With r2SCAN, we obtain for the (321) surface of Zr6ZnGa (Pm-3) a vacuum work function of 3.45 eV. With r2SCAN, we obtain for a (041) slab of Cu2GaLa2 (Cmmm, no. 65) a vacuum work function of 2.85 eV. As measured, CaS4Y2 (Pnma) has a density of 3.48 g/cm³ (Yb3S4 type, low-temperature modification, X-ray). With r²SCAN+rVV10, we obtain for CaS4Y2 (Pnma, no. 62) a crystal density of 3.50 g/cm^3, an E_compound − E_competing phases of -1 meV atom⁻¹ and an E_coh of 5.75 eV/atom. With r2SCAN, we obtain for a (131) slab of Co3Fe2Th (Cmmm, no. 65) a vacuum work function of 3.65 eV. Calculations on the (011) surface of Sr3Cu4Ge4 (Immm) with r²SCAN+rVV10 yield a surface energy γ of 1.13 J m-2. Calculations on F6IrMg (R-3, no. 148) (temperature: 300) with Boltzmann equation in PET-OMat, on a structure that the potential relaxed and DFT didn't (remark: without scattering by spins) yield a direction-averaged lattice thermal conductivity at 300 K from the phonon BTE with a machine-learning interatomic potential of 6.11 W m-1 K-1, a lattice thermal conductivity (LTC) along the highest-LTC direction, MLFF-based BTE, 300 K of 7.64 W m-1 K-1, a smallest principal value of the MLIP-based BTE lattice thermal conductivity tensor at 300 K of 5.34 W m-1 K-1, a κ_L anisotropy (max/min) at 300 K from the phonon BTE with an ML potential of 1.43, a κ_L,avg (300 K, isotopically pure, BTE, MLIP) of 6.12 W m-1 K-1 and an a-axis lattice thermal conductivity at 300 K (BTE, machine-learned potential) of 5.34 W m-1 K-1. With an estimate of Ce³⁺'s light (r²SCAN+U ΔSCF and a learned potential's force constants, scaled to measurement), we obtain for La2O5Sr2 (Cc, no. 9) an estimated photon energy of 5d → 4f emission from trivalent cerium of 2.38 eV. Calculations on a neutral N vacancy in Ca5Si2N6 (C2/m) (N-rich) with r2SCAN yield a formation enthalpy of 3.98 eV.